Computed values

- In$_{2}$AlGa$_{3}$Sb$_{2}$As$_{4}$ (C2): PET-OMAD-S+D3(BJ) (machine-learned potential) average volume per atom 26 A^3/atom
- ordered Li$_{2}$Si$_{0.5}$Ge$_{0.5}$O$_{3}$ (Cm), (010) surface, 4.7 Å slab: DFT (PBEsol) ionization energy 5.9 eV
- YSc (P-6m2): PET-OMAD-S (machine-learned potential) average volume per atom 27 A^3/atom
- Ti2Ni2GeSi (Pmn21), (100) surface, 7.3 Å film: DFT (PBEsol) work function Φ 4.5 eV
- Na2MgCl4 (Pbam), (100) surface, 6.9 Å film: DFT (PBEsol) E$_{vac}$ − E$_{CBM}$ 2.8 eV
- LaPd$_{2}$Ge$_{2}$ (I4/mmm), (100) surface, 8.8 Å slab: WC computed band gap E$_{g}$ 0.0 eV [expt.: bulk LaPd2Ge2 (I4/mmm): band gap 0 eV (a metal, no gap)]
- TiSn$_{2}$S$_{6}$ (C2/m), nanosheet, 2L: PBE+D3(BJ) directionally averaged hole effective mass (harmonic mean) 0.318 m_e
- YAl$_{2}$Ge$_{2}$ (P$\bar{3}$m1), (11$\bar{2}$0) surface, 6.4 Å slab: DFT-LDA (remark: doubtful: it includes the strain energy of another functional's geometry) surface energy 1.2 J/m²
- CrFeS$_{2}$ (P$\bar{3}$m1): DFT (PBE) average volume per atom 15 A^3/atom
- red lead (Pb$_{3}$O$_{4}$), neutral O vacancy (site 1 of 2), 28 atoms per supercell: DFT (PBEsol) average outward movement of the atoms coordinating the defect site 0.059 angstrom, largest host-atom relaxation distance 0.389 angstrom
- r-boron nitride, nanosheet, 1-layer-thick film: MS2 (remark: doubtful: it includes the strain energy of another functional's geometry) formation enthalpy -1.3 eV atom⁻¹
- Hf$_{2}$Zr$_{3}$C$_{2}$N$_{3}$ (Immm): PET-OMAD-S (machine-learned potential) wavenumber of the lowest-lying optical phonon at the Brillouin zone centre (negative if imaginary) 110.8 1/cm
- Li2MnO2 (P-3m1): DFT (PBEsol) a-axis lattice constant 3.169 angstrom, c lattice constant 5.234 angstrom, density ρ 3.678 g cm⁻³, average distance from each atom to its closest neighbor 1.997 angstrom, separation of the closest pair of atoms 1.937 angstrom [expt.: a = 3.195, c = 5.303 Å (diffraction)]
- Al$_{3}$PAs$_{2}$ (Imm2), (010) surface, 12.0 Å slab: HSE06@PBE E$_{vac}$ − E$_{CBM}$ 4.1 eV
- AlBSb$_{2}$ (R3m): DFT (PBE) density of states within about 0.4 eV of the Fermi energy 0.069 states/eV per atom
- karrooite (magnesium dititanate), (001) surface, 15.0 Å slab: DFT (PBE) (remark: doubtful: it includes the strain energy of another functional's geometry) surface energy 1.1 J/m²
- Zr$_{2}$TiSiO$_{8}$ (I$\bar{4}$m2), substitutional Bi on the Ti site, 1 of 4 replaced: DFT (PBE) a-axis lattice constant 6.781 angstrom, c lattice constant 6.296 angstrom, average distance from the impurity site to the 4 nearest atoms 2.110 angstrom, volumetric strain based on volume per atom 1.479 %
- HfMoP$_{2}$ (Imm2), (010) surface, 6.8 Å slab: DFT (PBE) work function Φ 4.6 eV
- YLuSi$_{2}$O$_{7}$ (C2): DFT (PBE) formation enthalpy -3.3 eV atom⁻¹
- ordered CsK$_{0.5}$Rb$_{0.5}$S$_{3}$ (Cm), (010) surface, 11.4 Å slab: HSE06@PBE ionization energy 5.1 eV
- ZrNb3Si2C6 (P3m1), B substituting for C (site 3 of 6), 1 in 18: DFT (r2SCAN) (remark: doubtful: the average over energy may be far from the value at the Fermi level itself, and can even change the other way) density of states within about 0.4 eV of the Fermi energy 0.294 states/eV per atom
- FeB-type hafnium monosilicide (Pnma), (100) surface, 17.0 Å slab: DFT-LDA average distance from each atom to its closest neighbor 2.534 angstrom, geometric slab thickness excluding atomic radii 15.36 angstrom, separation of the closest pair of atoms 2.402 angstrom
- orthorhombic Cu2GeSe3 (Imm2), (010) surface, 5.9 Å film: DFT (PBE) surface energy 0.3 J/m²
- TiSnS$_{4}$ (P$\bar{3}$m1), neutral Sn vacancy, pure-element reservoirs, 24-atom supercell: TPSS (remark: doubtful: it includes the strain energy of another functional's geometry) defect formation energy 3.3 eV